First-principles data

1. La4Cu4O4Se3S (space group P4mm): r2SCAN meta-GGA volume 17.8 Å³ per atom
2. tetragonal BaCu<sub>4</sub>Se<sub>3</sub> (space group #123): r2SCAN meta-GGA volume 19.4 Å³ per atom
3. delafossite AgRhO2 (space group R-3m): r²SCAN+rVV10 volume 12.6 Å³ per atom
4. L12 ZrIr3 (space group Pm-3m): GGA-PBE volume 15.7 Å³ per atom; vs experimental value: volume 15.33 Å³/atom (diffraction)
5. orthorhombic AsLaS (space group #62): r2SCAN meta-GGA volume 24.1 Å³ per atom
6. monoclinic Po<sub>2</sub>ScTe<sub>2</sub>Zr (space group #10): r²SCAN+rVV10 volume 31.8 Å³ per atom
7. rhombohedral As<sub>5</sub>KTh<sub>4</sub> (space group #166): r2SCAN meta-GGA volume 29.3 Å³ per atom
8. trigonal CHf<sub>2</sub>Tl<sub>2</sub> (space group #164): r²SCAN+rVV10 volume 19.0 Å³ per atom